First-principles data

With r2SCAN+D4, we obtain for cristobalite-type BPO4 [I-4] an electron band mass of 0.56 m_0.
Calculations on Mo<sub>3</sub>NbC<sub>2</sub>N<sub>2</sub> [P3m1] (+2.4% biaxial strain in the (0001) plane) with r2SCAN yield a calculated energy band gap of 0.00 eV.
With PET-MAD-S 1.6 (machine-learned potential), we obtain for the scandium indium nitride ScInN<sub>2</sub> [C2/m] (remark: without LO-TO splitting) a highest phonon wavenumber at q = 0 (without LO–TO splitting) of 612 cm^-1.
Calculations on SnGeSb<sub>4</sub>S<sub>8</sub> [R-3m] with LDA yield a calculated energy band gap of 0.32 eV.
Calculations on Al<sub>3</sub>PAs<sub>2</sub> [P3m1] (on the lattice of Ga3PAs2) with PBEsol yield an electron band mass of 0.31 m_0.
Calculations on gold(I) iodide [P4<sub>2</sub>/ncm] (+1.5% biaxial strain in the (001) plane) with LDA yield a volume per atom of 30.0 A^3/atom. In the lab, unstrained AuI (P42/ncm) shows a volume of 32.48 Å³/atom (diffraction).
Calculations on the magnesium cobalt platinum carbide Mg<sub>2</sub>Co<sub>3</sub>Pt<sub>3</sub>C<sub>2</sub> [P-4m2] with r2SCAN yield a density of states within about 0.2 eV of the Fermi energy of 0.313 states/eV per atom, a spin polarization near the Fermi level of -27.31 % and a maximum site-projected spin moment of 1.712 μB.
Calculations on the lead titanium manganese oxide Pb<sub>2</sub>TiMnO<sub>6</sub> [P4/mmm] (-1% biaxial strain in the (001) plane) with MACE-MPA-0 (machine-learned potential) yield an energy relative to the unstrained structure of 2.173 meV atom⁻¹ and a half-trace of the in-plane stress tensor (compression negative) of -2.861 GPa.
Calculations on BiSbSe<sub>3</sub> [Pnma] with PBE (remark: doubtful: it includes the strain energy of another functional's geometry) yield a ΔH<sub>f</sub> of -0.29 eV per atom.
Calculations on Si3GeO8 [C2] with HSE06 yield a calculated energy band gap of 6.74 eV.
Calculations on the calcium zinc cadmium fluoride CaZnCd<sub>2</sub>F<sub>8</sub> [Immm] with PET-OMat-S (machine-learned potential) yield a lowest optical-branch frequency at the BZ center (negative for an imaginary mode) of -37.04 cm^-1.
Calculations on Sn<sub>3</sub>S<sub>5</sub>Se [P3m1] with r2SCAN+rVV10 yield a ΔH<sub>f</sub> of -0.57 eV per atom.